When a sheet of rhombohedral GeSe in R3m (1 layer) is calculated with optB88-vdW (remark: doubtful), the IP is 6.15 eV. Experimentally, GeSe (orthorhombic (GeS-type, Pnma)) has an ionisation energy of 5.47 eV (photoemission).
When a (110)-oriented rutile-type SiO2 surface (slab thickness = 14.8 Å) is calculated with r2SCAN+D4, the IP is 8.26 eV. Measurements on SiO2 (amorphous) find an ionisation energy of 9.4 eV.
We ran r²SCAN on the (010) surface of ScAlN2 in Pna21 (3.4 Å film) and found that its IP is 4.46 eV.
We ran GGA-PBE on a (101)-oriented KInTe2 surface in I4/mcm, tetragonal (slab thickness = 11.1 Å) and found that its IP is 4.44 eV.
We ran LDA on a (110)-oriented GeSe2 surface in I-42d, tetragonal (slab thickness = 10.7 Å) and found that its IP is 6.30 eV.
When a (110)-oriented rock salt SrSe surface in Fm-3m, cubic (slab thickness = 13.2 Å) is calculated with PBEsol+D3(BJ), the IP is 4.12 eV.
We ran PBE+D3(BJ) on a (100)-oriented Al5P4As surface in Imm2, orthorhombic (slab thickness = 3.9 Å) and found that its IP is 5.96 eV.
When a (100)-oriented Si3Ge2Sn surface in Imm2, orthorhombic (d_slab = 4.1 Å, hydrogen termination) is calculated with GGA-PBEsol, the IP is 4.83 eV.
When a (10-10)-oriented GaN surface (slab thickness = 5.6 Å) is calculated with GGA-PBE, the IP is 5.70 eV. As measured, GaN (P63mc) has an ionisation energy of 7.5 eV (p-type; sum of electron affinity and band gap).
When the (100) surface of Ge4Si in C2/m (17.2 Å film, hydrogen-capped) is calculated with HSE06@PBE, the IP is 4.76 eV.
When a (001)-oriented cubic RbBH4 surface in F-43m, cubic (slab thickness = 10.4 Å) is calculated with r²SCAN, the IP is 6.85 eV.
We ran LDA on an isolated sheet of 3R-MoS2 in R3m, rhombohedral (1-layer slab) and found that its IP is 6.16 eV. As measured, MoS2 (2H monolayer, P63/mmc) has an ionisation energy of 6.02 eV (monolayer, UPS).
We ran LAK on an isolated sheet of BiSbSeTe2 and found that its IP is 5.05 eV.
When a (11-20)-oriented CuInSSe surface in P3m1, trigonal (slab thickness = 6.0 Å) is calculated with GGA-PBEsol, the IP is 5.10 eV.
When a (10-10)-oriented ZnO surface (slab thickness = 11.2 Å) is calculated with GGA-PBE, the IP is 5.81 eV. Experimentally, it has an ionisation energy of 8 eV ((10-10) face).
When a (110)-oriented InGa2P3 surface in Cmc21, orthorhombic (slab thickness = 7.7 Å) is calculated with r²SCAN, the IP is 5.75 eV.
When a (100)-oriented alpha-cristobalite-like CO2 surface (slab thickness = 8.2 Å) is calculated with GGA-PBE, the IP is 9.33 eV.
We ran MS2 on a (110)-oriented NaCl-type SnTe surface (slab thickness = 9.1 Å) and found that its IP is 4.44 eV.
We ran LAK on a (001)-oriented ScInN2 surface in I41/amd, tetragonal (slab thickness = 4.5 Å) and found that its IP is 3.89 eV.
We ran GGA-PBEsol on a (110)-oriented zinc blende AlP surface in F-43m, cubic (slab thickness = 5.8 Å) and found that its IP is 5.60 eV.
We ran optB88-vdW on an isolated sheet of BiSb3Se2Te4 in Cm, monoclinic (2 ML) and found that its IP is 4.91 eV.
We ran r²SCAN on a (10-10)-oriented KAgBr2 surface in P-3m1, trigonal (slab thickness = 14.7 Å) and found that its IP is 5.67 eV.
When a (11-20)-oriented InAlN2 surface in R3m, rhombohedral (slab thickness = 9.9 Å) is calculated with HSE06@PBE, the IP is 6.01 eV.
When a (110)-cut slab of Ge2N2O (thickness t ≈ 9 Å) is calculated with r²SCAN, the IP is 7.12 eV.
When a (100)-oriented In2GaAs3 surface in I-4m2, tetragonal (slab thickness = 6.3 Å) is calculated with HSE, the IP is 5.24 eV.
When a (100)-oriented Al5As2Sb3 surface in I-4m2, tetragonal (slab thickness = 8.5 Å) is calculated with GGA-PBE, the IP is 4.88 eV.
We ran r²SCAN on the (11-20) surface of NaBiS2 in R-3m (6.1 Å film) and found that its IP is 4.61 eV.
We ran LDA on a (11-20)-oriented InAlAsSb surface in P3m1, trigonal (slab thickness = 6.5 Å) and found that its IP is 5.16 eV.
We ran GGA-PBEsol on the (100) surface of In2Ga3PAs4 in I-4m2 (6.1 Å film) and found that its IP is 4.92 eV.
We ran GGA-PBE on a (010)-oriented SnSi5 surface in Imm2, orthorhombic (d_slab = 11.9 Å, hydrogen termination) and found that its IP is 4.28 eV.
We ran GGA-PBE on the (100) surface of InAlO3 in C2/m (12.8 Å film) and found that its IP is 6.64 eV.
We ran PBE+D3(BJ) on a (100)-oriented BaCdPF surface in P4/nmm, tetragonal (slab thickness = 13.1 Å) and found that its IP is 3.57 eV.